DFT results

crystal	symmetry	system	experiment	functional	remark	result
In2Ga5P7	Imm2	Cd substituting for In, 1 in 4	-	PBEsol	-	substitution energy 0.87 eV
mitrofanovite Pt3Te4	-	-	a = 3.988, c = 35.39 Å (rhombohedral, hexagonal axes)	PBE	-	a 4.042 Å; c lattice constant 36.58 Å; density 10.55 g/cm^3; ⟨dNN⟩ 2.667 Å; minimum interatomic distance 2.633 Å
TiNb2Mo2N5	P3m1	neutral Ti-on-Mo antisite (site 1 of 2), 40-atom cell, from the pure elements	-	PET-MAD-S 1.6 (machine-learned potential)	-	formation energy E_f -3.67 eV
PdTe2	Pa-3, cubic	-	PdTe2 (P-3m1): volume 23.90 Å³/atom (113 K, diffraction)	r2SCAN	-	volume per atom 24.7 Å³/atom
Ag2Cu	-	film, in (0001) orientation,, approx. thickness: 13 Å, orientation: {111} (parent cubic basis), substitution: Au for outermost Ag	-	LDA	-	density of states within about 0.2 eV of the Fermi energy 0.288 states/eV per atom
PdTaNbSe6	Cm, monoclinic	-	-	PBE+D3(BJ)	-	average interlayer distance d 6.032 Å
zinc-blende ScN	F-43m	(110) surface, 8.6 Å film	-	HSE06	-	ionisation energy 4.13 eV
1T-HfSe2	P-3m1, trigonal	Bi_Se defect, 1 of 18 replaced	-	PBE+D3(BJ)	-	substitution energy 2.68 eV
HfTiN	Cmmm, orthorhombic	-	-	PBE	without LO-TO splitting	highest optical phonon frequency at Γ 587 1/cm
Ga2AsSb	-	film, in (11-20) orientation,, approx. thickness: 8 Å, orientation: {110} (parent cubic basis), substitution: P for outermost As	-	HSEsol	-	conduction band minimum below the vacuum level 3.86 eV
SnO2	P3_121, trigonal	(10-10) slab, 7.6 Å slab	bulk SnO2 (rutile, P42/mnm): band gap 3.5 eV	HSE06@PBE	-	computed smallest direct gap 2.842 eV
baddeleyite (ZrO2)	-	(010) slab, 7.8 Å slab	ZrO2 (phase not stated): electron affinity 2.4 eV	HSE06@PBE	-	conduction band minimum below the vacuum level 1.32 eV
CdCl2-type NiI2	R-3m, rhombohedral	2D form, 4-layer	-	rev-vdW-DF2	not the ground state	work function φ 5.27 eV
Ge3SSeTe	P3m1, trigonal	(11-20) slab, 9.9 Å slab	-	WC	-	ionisation energy 4.65 eV
Y2Hf2O7	C2/m	neutral O vacancy (2-fold site), 33-atom cell	-	PBEsol	-	average outward displacement of the defect's nearest neighbors -0.169 Å; maximum atomic displacement in the host lattice 0.169 Å
Li3AgPd2H4	Amm2, orthorhombic	-	-	r2SCAN	-	density of states within about 0.4 eV of the Fermi energy 0.090 states/eV per atom; mixing energy relative to Li2PdH2 and Ag2PdH2 in the I4/mmm structure -4.220 meV per atom
Au2Ag7InSn2	Amm2	-	-	PET-MAD-S 1.6 (machine-learned potential)	-	isotropic shear modulus μ (Hill approximation) 15.16 GPa; Hill Young's modulus EH 42.68 GPa; ω_max(Γ) of the simulation cell 160.1 1/cm; mixing energy relative to Au2Ag7Sn3 and Au2Ag7In3 in the Amm2 structure 4.773 meV per atom; ν (Hill average) 0.407; longitudinal wave speed cL in a polycrystal 3.002 km s⁻¹
Pt3CuAl4	R3, rhombohedral	Sn_Al defect (next to 1 Cu and 6 Pt), doped with 6.25% tin	-	PBE	-	density of states within about 0.4 eV of the Fermi energy 0.245 states/eV per atom
MgCdZnO3	Cm	Ni substituting for Zn, 1 in 6	-	HSE06	-	computed maximum bandgap in the neighbourhood of the Fermi energy 1.625 eV; computed E_LUMO − E_HOMO 1.625 eV; total spin moment per cell 2.001 Bohr magnetons; highest spin magnetic moment among all atomic sites 1.719 Bohr magnetons
MoCoSi	F-43m, cubic	(110) slab, 5.9 Å slab	-	r2SCAN	-	density of states within about 0.2 eV of the Fermi energy 0.532 states/eV per atom; highest spin magnetic moment among all atomic sites 0.001 Bohr magnetons
HfWO4	P4/mmm, tetragonal	(101) slab, 5.7 Å slab	-	PBEsol	-	surface energy per unit area 1.10 J/m^2
Cu2ClBr	P4_2cm, tetragonal	-	-	PBE+D3(BJ)	-	computed maximum bandgap in the neighbourhood of the Fermi energy 2.010 eV; computed E_LUMO − E_HOMO 2.010 eV
SrBiSbO6	P312, trigonal	(11-20) slab, 10.9 Å slab	-	PBEsol	-	conduction band minimum below the vacuum level 5.89 eV
FeGe2TaO6	Fm-3m, cubic	-	-	PBE	doubtful	computed energy gap 0.00 eV
Ta5Si3	Fmmm	neutral Si vacancy (10-fold site), 32-atom cell, Si-rich	-	LDA	-	formation energy E_f 4.49 eV
CsRb3H4	Pm-3m, cubic	-	-	PBE+D3(BJ)	-	computed maximum bandgap in the neighbourhood of the Fermi energy 2.434 eV; computed E_LUMO − E_HOMO 2.434 eV
CaZn2Ge2	P4/nmm	(100) surface, 8.5 Å film	-	PBEsol	-	work function φ 3.95 eV
RuFe2Ni	P4/mmm, tetragonal	(110) slab, 6.3 Å slab	-	PBE	-	total magnetic moment per atom 1.93 μB/atom
α-MoCl3	-	-	-	r²SCAN+rVV10	-	highest spin magnetic moment among all atomic sites 1.524 Bohr magnetons
BaSrZrTiO6	F-43m, cubic	-	-	PBE+U	doubtful: the cell and its end members may not have kept one structure	mixing energy relative to Ba2ZrTiO6 and Sr2ZrTiO6 in the Fm-3m structure 4.154 meV per atom
BN	P-6m2, hexagonal	2D form, 4-layer	BN (P-6m2): optical gap 5.83 eV (film, 1 layer, UV-vis absorption)	PBE0	-	computed energy gap 6.39 eV
In2GaAlO6	R3, rhombohedral	-	-	PBE+D4	-	computed maximum bandgap in the neighbourhood of the Fermi energy 2.144 eV; computed E_LUMO − E_HOMO 2.144 eV